First-principles data

hexagonal LaRhAs (#194) by DFT (r2SCAN) -> volume 22.0 Å³/atom [observed: LaRhAs (I41md): volume 21.84 Å³/atom (diffraction)]
trigonal VWCN (#156), +1.6% [11-20] uniaxial strain by DFT (r2SCAN) (remark: doubtful) -> resistivity at 300 K 25.1 μΩ cm
orthorhombic ZrAl2Si (#63) by SCAN+rVV10 -> density of states within about 0.2 eV of the Fermi level 0.268 states/eV per atom
orthorhombic Mg3HfTi2Zr3Pd3 (#35) by hybrid DFT (HSE06) -> volume 19.0 Å³/atom